Calculated properties

AuCu3-type YSn3 [Pm-3m, cubic], uniaxial [111] strain of -3.6%, laterally clamped
functional: r2SCAN
calculated band gap: 0.00 eV

β-GaAlO3 [C2/m, monoclinic], (010)-plane biaxial strain: +2.4%
functional: revPBE+D3(BJ)
calculated band gap: 2.77 eV
experimental value: GaAlO3 (alloy, R-3c): band gap = 6.45 eV (film, XPS energy-loss onset)

Y2SiGeO7 [Cm, monoclinic], -2% [010] uniaxial strain
functional: r2SCAN
calculated band gap: 5.13 eV

LiTaO3 [Pnma, orthorhombic]
functional: HSE06@PBE
calculated band gap: 4.56 eV
experimental value: LiTaO3 (R3c): band gap = 4.8 eV